Computed values

Measurements on CaCl2 (Pnnm) find a formation enthalpy of -795.7 kJ/mol (298 K, experimental value from the JANAF tables). With DFT-LDA, we obtain for CaCl₂ (Fm3̄m, cubic) a formation energy of -2.63 eV/atom.